First-principles data

crystal & symmetry & functional & remark & result & experimental value \\
\hline
ScTaCl₈ & P2, No. 3 & PBE+D3(BJ) & - & calculated smallest valence-to-conduction band gap at the same k-point 2.099 eV & - \\
ZrMn₄In₈ & I4/mmm, No. 139 & DFT (PBE) & - & E_form 0.13 eV per atom & - \\
Ba₂HgO₃ & C2/c, No. 15 & MACE-MPA-0 (machine-learned potential) & without LO-TO splitting & highest Γ-point phonon frequency 417 cm⁻¹ & - \\
zirconium ditelluride & Pa3̄, No. 205 & rVV10 & - & E_form -0.58 eV per atom & ZrTe2 (P-3m1): formation enthalpy -294.1 kJ/mol (powder, 298.15 K, fluorine combustion calorimetry) \\
NaLaPt10 & P6/mmm & DFT (PBEsol) & - & E_form -0.41 eV per atom & - \\
FeCo7 & Cmm2 & DFT (PBE) & - & net magnetic moment μ 1.73 Bohr magnetons per atom & - \\
Ga₆InAs₃Sb₄ & R3m, No. 160 & PET-OMat-S (machine-learned potential) & - & C44 24.96 GPa; ν (Hill average) 0.258; Vickers hardness predicted by an empirical model 4.046 GPa; longitudinal acoustic velocity (polycrystalline average) 3.966 km s⁻¹; transverse elastic wave velocity in the polycrystal 2.264 km s⁻¹; Debye temperature from elastic constants 246.0 K & - \\
Pb₃PSb & Pmm2, No. 25 & PET-OMAD-S (machine-learned potential) & - & E_form 0.20 eV per atom & - \\